Computed values

formula; symmetry; functional; result; experiment
tetragonal Sr8AuAs5; I-4, no. 82; r2SCAN+rVV10; "bulk modulus divided by modulus of rigidity 1.61; compressional wave velocity 3.79 km s⁻¹; transverse speed of sound 2.21 km s⁻¹; Debye-averaged speed of sound 2.45 km s⁻¹; Debye temperature TD 235 K; minimum lattice thermal conductivity κ_min 0.47 W m⁻¹ K⁻¹"; -
monoclinic C16H12CuN4O4; C2/c, no. 15; r2SCAN+rVV10; "ΔE_hull 217 meV per atom; cohesion energy 5.25 eV per atom; crystallographic density Dx 1.78 g/cm³"; -
monoclinic Cs2SbF8; C2/m, no. 12; HSE06 hybrid DFT; size of the largest magnetic moment inside any fluorine atomic sphere 0.48 μB; -
orthorhombic LaIrZn; Pnma, no. 62; r2SCAN meta-GGA; "Zn NQCC (absolute value) 5.72 MHz; highest NQR transition frequency for Zn 1.51 MHz"; -
Sr6Bi2AsN; P21/c; r2SCAN+rVV10; "ΔE_hull 50 meV per atom; cohesion energy 3.59 eV per atom; crystallographic density Dx 5.18 g/cm³; SOC-corrected formation energy -1.111 eV per atom"; -
Cs2LaPuS4; P2/m; r2SCAN+rVV10; total magnetic moment per atom 0.6 Bohr magnetons per atom; -
SrUO4; Pbcm; r2SCAN meta-GGA; electron effective mass along [001] 12 mₑ; -
trigonal CaI2·6H2O; P321, no. 150; r2SCAN+rVV10; theoretical E_gap 3.7 eV; -
Na3Mn2TiS6; C2/m; r2SCAN meta-GGA; E_form -1.3 eV per atom; -
Ba2Pu3O8; C2/m; r2SCAN meta-GGA; volume 19 A^3/atom; -
rhombohedral NaPb2GaBr6; R3, no. 146; r2SCAN+SOC; "spin-orbit-induced spin splitting in the valence band 0.00 meV; valence-band spin-splitting constant 0.08 eV Å; conduction-electron spin splitting 150 meV; linear spin-splitting coefficient of the conduction band 1.1 eV Å"; -
tetragonal distrontium iridium tetroxide; I4/mmm, no. 139; r2SCAN meta-GGA; bulk modulus B 149 GPa; Sr2IrO4 (I41/acd): bulk modulus 162 GPa (20 K, synchrotron powder XRD in a diamond anvil cell with helium)
tetragonal Rb4Np3O10; I4/mmm, no. 139; r2SCAN+U; transport spin polarization Pt 100 %; -
triclinic C7H10O5; P1, no. 1; r2SCAN+rVV10; "density of states effective mass for electrons 13 mₑ; NC (300 K) 1.2e+21 cm⁻³; energy offset of the second conduction band from the first 0.43 eV; hole mass 20 mₑ; hole DOS effective mass 18 mₑ; hole effective density of states (Nv) at 300 K 1.9e+21 cm⁻³"; -
KIF6; R-3; r2SCAN meta-GGA; E_form -2.0 eV per atom; -
tetragonal Sr4SBr6; P42/nmc, no. 137; r2SCAN+rVV10; volume 34 A^3/atom; -
orthorhombic Zr6Ru5Zn; Immm, no. 71; r2SCAN meta-GGA; "real part of the dielectric function at 633 nm 4.6; imaginary part of the dielectric function at 633 nm 23"; -
tetragonal Ir2MoSi; P4/mmm, no. 123; r2SCAN meta-GGA; "plasma energy ħω_p 3.65 eV; r.m.s. Fermi speed 5.43 ×10⁵ m/s; λ × ρ0 22.9 ×10⁻¹⁶ Ω m²; minimum plasma frequency 3.46 eV; largest principal plasma frequency 4.01 eV; product of resistivity and electron mean free path along the most favourable axis 22.9 ×10⁻¹⁶ Ω m²"; -
triclinic PbOsF6; P-1, no. 2; r2SCAN meta-GGA; "per-atom electron population of the occupied Pb(6s) states 1.9; occupied Pb 6s band center relative to the valence band maximum -6.86 eV; per-atom electron population of the occupied Pb(6p) states 0.6; occupied Pb 6p band center relative to the valence band maximum -6.17 eV; per-atom electron population of the occupied Os(5d) states 5.4; occupied Os 5d band center relative to the valence band maximum -3.89 eV"; -
cubic CeRu4Sb12; Im-3, no. 204; r2SCAN meta-GGA; DOS at the Fermi level 0.31 per eV per atom; -
rhombohedral Zr2FeZn3; R-3m, no. 166; r2SCAN meta-GGA; "bulk resistivity times mean free path along the axis where the product is largest 18.0 ×10⁻¹⁶ Ω m²; transport spin polarization Pt 37 %"; -
rhombohedral La2Co3Sn; R-3m, no. 166; r2SCAN meta-GGA; DOS at the Fermi level 0.72 per eV per atom; -
orthorhombic CaAu6In; Amm2, no. 38; r2SCAN meta-GGA; volume 19 A^3/atom; -
orthorhombic CaCu3Ge; Cmcm, no. 63; r2SCAN meta-GGA; "EFG Vzz (Ca) 0.75 ×10²¹ V/m²; η of the EFG at Ca 0.63; Ca NQCC (absolute value) 0.735 MHz; highest NQR transition frequency for Ca 0.151 MHz; EFG Vzz (Ge) -4.96 ×10²¹ V/m²; η of the EFG at Ge 0.28"; -
triclinic Mn5Ti(PO4)6; P1, no. 1; r2SCAN+U shifted to the HSE06 gap; "index of refraction at 11° to the b-axis for a wavelength of 589 nm 2.13; refractive index at 589 nm for light polarized at 11° to a 2.26; refractive index at 589 nm nearly normal to the ab plane 2.75"; -
orthorhombic Mg2Pt5Au; Pbam, no. 55; r2SCAN meta-GGA; "minimum magnesium–platinum bond distance d_min 2.75 angstrom; Pt–Pt nearest-neighbor distance 2.78 angstrom; minimum platinum–gold bond distance d_min 2.79 angstrom"; -
monoclinic Tm2Rh3Ge5; C2/c, no. 15; r2SCAN meta-GGA; "per-atom electron population of the occupied Ge(4p) states 2.8; centroid of the occupied Ge 4p PDOS (EF = 0) -3.84 eV"; -
Fe3PtO; Pm-3m; r2SCAN meta-GGA; theoretical E_gap 0.0 eV; -
tetragonal Co2HfIn; P4/mmm, no. 123; r2SCAN+SOC; "magnetic anisotropy energy density -1.10 MJ/m³; magnetic anisotropy energy (MAE) -0.22 meV per magnetic atom"; -
monoclinic K2Bi2SnS6; C2/m, no. 12; r2SCAN+rVV10; E_form -0.8 eV per atom; -
triclinic SrVO3; P-1, no. 2; r2SCAN+U shifted to the HSE06 gap; "index of refraction at 39° to the b-axis for a wavelength of 589 nm 1.88; refractive index at 589 nm for light polarized at 20° to a 1.98; RI at 589 nm (20° from the c axis) 2.06"; -
tetragonal Hf2Ni2Sn; P4/mbm, no. 127; r2SCAN meta-GGA; "interband contribution to ε2 at 3 eV 18; interband contribution to ε2 at 5 eV 10"; -